mBJ run on K4CuAgSbBi [#8] finished: conduction-band effective mass = 0.44 mₑ
DFT (PBEsol) run on Ag5AuGe2 [Amm2] finished: average volume per atom = 16.8 Å3/atom
r²SCAN+D3(BJ) run on tetragonal antiperovskite Li2HOCl, nanosheet, 3-layer-thick film finished: cleaving energy = 1.83 J/m^2
DFT (PBEsol) run on InBa2O4 [#139], (001)-oriented surface, 13.1 Å thick film finished: electron work function = 4.14 eV
DFT (r2SCAN) run on Fe2Cs4O5 [#15], Ge_Fe center, site fraction 1/8 (remark: not the ground state) finished: calculated largest gap near EF = 0.966 eV, calculated highest occupied to lowest unoccupied eigenvalue gap = 0.073 eV
vdW-DF-C09 run on ordered SnSe1.5Te0.5 [#6], Sb_Sn center (next to 5 Se and 1 Te), site fraction 1/8 (remark: doubtful: it includes the strain energy of another functional's geometry) finished: energy of substitution = 0.57 eV
DFT (LDA) run on chalcopyrite AlCuS2 finished: calculated largest gap near EF = 1.614 eV, calculated highest occupied to lowest unoccupied eigenvalue gap = 1.614 eV [experiment: band gap 3.46 eV]
DFT (LDA) run on CsSiP2O7F [#4], Sn_P center (site 2 of 2), site fraction 1/8 finished: calculated largest gap near EF = 4.106 eV, calculated highest occupied to lowest unoccupied eigenvalue gap = 0.031 eV
DFT (PBEsol) run on PdZrSi [#189], (10-10)-oriented surface, 22.8 Å thick film finished: DOS near EF (about ±0.2 eV) = 0.528 states/eV per atom
DFT (PBEsol) run on NiZrHf2 [#123] finished: E_f = -0.23 eV atom⁻¹
DFT (r2SCAN) run on CuNi2Co2 [#164], (10-10)-oriented surface, 4.3 Å thick film finished: DOS near EF (about ±0.2 eV) = 0.978 states/eV per atom, spin polarisation of the electronic states near the Fermi level = -62.26 %, largest atomic spin magnetic moment = 2.031 μB
r²SCAN+D3(BJ)+SOC run on eta-AuSn4 [Ccce], (010) surface, 17.6 Å film (remark: doubtful) finished: DOS near EF (about ±0.2 eV) = 0.461 states/eV per atom
DFT (PBEsol) run on SnCsF3 [#62] finished: E_f = -2.52 eV atom⁻¹
HSE12s run on NbHf3C4 [#65] finished: DOS near EF (about ±0.4 eV) = 0.171 states/eV per atom
hybrid DFT (HSE06) run on stannite Cu2ZnSiTe4 [I-42m], Sb substituting for Cu, 1 in 8 finished: calculated largest gap near EF = 0.441 eV, calculated highest occupied to lowest unoccupied eigenvalue gap = 0.000 eV [experiment: undoped Cu2ZnSiTe4 (tetragonal, I-42m): band gap 1.47 eV]
rVV10 run on NiMg2Br6 [#12] finished: average volume per atom = 25.9 Å3/atom
hybrid DFT (HSE06) run on BiZnCu [#216], (110)-oriented surface, 6.6 Å thick film finished: DOS near EF (about ±0.2 eV) = 0.205 states/eV per atom
DFT (PBEsol) run on MoO3 [#9] finished: cell parameter a = 9.312 Å, lattice parameter b = 5.371 Å, unit cell dimension c = 5.438 Å, density = 4.302 g/cm3, mean nearest-neighbour (NN) spacing = 1.764 Å, conventional unit-cell parameter β = 125.2 deg [experiment: MoO3 (Pnma): density 4.69 g/cm³ (298 K)]
PET-MAD-S 1.6 (machine-learned potential) run on InGa6As3Sb4 [Imm2], neutral As vacancy (site 1 of 3), 28-atom cell, from the pure elements finished: formation energy E_f = 3.10 eV
SevenNet-0 (machine-learned potential) run on Co10NiCu [P3m1] finished: bulk modulus K = 148 GPa
DFT (r2SCAN) run on MoTa7 [#139], (100)-oriented surface, 4.6 Å thick film finished: DOS near EF (about ±0.2 eV) = 1.330 states/eV per atom
HSE12s run on ordered Sn0.2Ge0.8 [#8] finished: DOS near EF (about ±0.4 eV) = 0.014 states/eV per atom
DFT (PBEsol) run on Nb2CuC [P63/mmc] finished: average volume per atom = 13.7 Å3/atom
hybrid DFT (HSE06) run on stannite-type SnZnCu2S4, Pd_Zn center, site fraction 1/4 (remark: doubtful: a missing or small moment may come from starting with too little spin, or none) finished: calculated largest gap near EF = 0.614 eV, calculated highest occupied to lowest unoccupied eigenvalue gap = 0.000 eV, total spin moment ms of the cell = 0.000 μB, largest atomic spin magnetic moment = 0.000 μB
revTPSS run on AgAlTe2 [I-42d], Hg substituting for Ag, 1 in 8 (remark: doubtful) finished: calculated largest gap near EF = 0.856 eV [experiment: undoped AgAlTe2 (chalcopyrite, I-42d): band gap 2.27 eV (direct)]
DFT (PBEsol) run on Rh3Cr2 [#139], (001)-oriented surface, 9.1 Å thick film finished: DOS near EF (about ±0.2 eV) = 1.225 states/eV per atom
hybrid DFT (HSE06) run on H2MoO3Cl2 [#31], Ta_Mo center, site fraction 1/4 finished: calculated highest occupied to lowest unoccupied eigenvalue gap = 1.904 eV, total spin moment ms of the cell = 1 μB, largest atomic spin magnetic moment = 0.686 μB
hybrid DFT (HSE06) run on GaFrSSe [#2] finished: average volume per atom = 35.1 Å3/atom
hybrid DFT (HSE06) run on V2Nb3TaC3 [#156], neutral Vac_C center (next to 3 Ta and 3 V), supercell of 36 atoms finished: DOS near EF (about ±0.4 eV) = 0.391 states/eV per atom
DFT (r2SCAN) run on InNiLa3SbS6 [#1], dopants close together (remark: not the ground state) finished: calculated largest gap near EF = 0.228 eV, calculated highest occupied to lowest unoccupied eigenvalue gap = 0.228 eV
DFT (PBEsol) run on Sn3Cd4GeAs8 [#119] finished: E_f = -0.04 eV atom⁻¹
DFT (PBEsol) run on Gd5Sb3 [#193], neutral H_i center, supercell of 32 atoms finished: DOS near EF (about ±0.4 eV) = 2.354 states/eV per atom, spin polarisation of the electronic states near the Fermi level = -74.81 %, total spin moment ms of the cell = 145.6 μB, largest atomic spin magnetic moment = 7.266 μB